## WPt2Ni [P4/mmm]
r2SCAN meta-GGA results
average volume per atom: 14.3 Å3/atom

## In2C3N6 [C2/m]
optB88-vdW results
average volume per atom: 12.0 Å3/atom

## BaAgO2 [P4/mmm]
r2SCAN meta-GGA results
average volume per atom: 16.7 Å3/atom

## MgLaNiSi2 [I-4m2]
r2SCAN+rVV10 results
average volume per atom: 18.3 Å3/atom

## Hf3InN4 [Pm-3m]
MACE-MPA-0 (machine-learned potential) results
average volume per atom: 11.9 Å3/atom

## RbIn4 [I4/mmm]
BEEF-vdW results
average volume per atom: 34.9 Å3/atom

## BaAl2SiSe6 [P1], -1.2% equibiaxial strain in (010)
DFT (PBEsol) results
average volume per atom: 25.3 Å3/atom

## InAlP2 [P-4m2], at 0.5 GPa
HSE06 hybrid DFT results
average volume per atom: 22.8 Å3/atom

## AuInS2 [P-4m2]
HSEsol results
average volume per atom: 23.4 Å3/atom

## In2AlN3 [P3m1]
B1WC results
average volume per atom: 13.5 Å3/atom

## Li2HfO3 [Cmmm]
r2SCAN meta-GGA results
average volume per atom: 10.6 Å3/atom

## ThOsH6 [R-3m]
PBEsol+SOC results
average volume per atom: 8.3 Å3/atom

## In3TaS4 [I-43m]
DFT-LDA results
average volume per atom: 24.8 Å3/atom

## scheelite-type BaMoO4 [I4_1/a]
r2SCAN meta-GGA results
average volume per atom: 16.7 Å3/atom
lab value: volume = 16.67 Å³/atom (298 K, diffraction)

## B1 AlN, -1.2% equibiaxial strain in (001)
AM05 results
average volume per atom: 8.1 Å3/atom
lab value: unstrained AlN (P63mc): volume = 10.43 Å³/atom (diffraction)

## Y4Pb7Ge [Cm]
DFT (PBEsol) results
average volume per atom: 26.6 Å3/atom